Ga5NAs4 (R3m, rhombohedral) by GFN1-xTB (tight binding) (remark: without LO-TO splitting) -> highest phonon wavenumber at q = 0 (without LO–TO splitting) 433 cm^-1
YAlO3 (R3m) by PBE+D3(BJ) -> cell volume per atom 12.6 Å³/atom [experiment: YAlO3 (P63/mmc): volume 12.34 Å³/atom (diffraction)]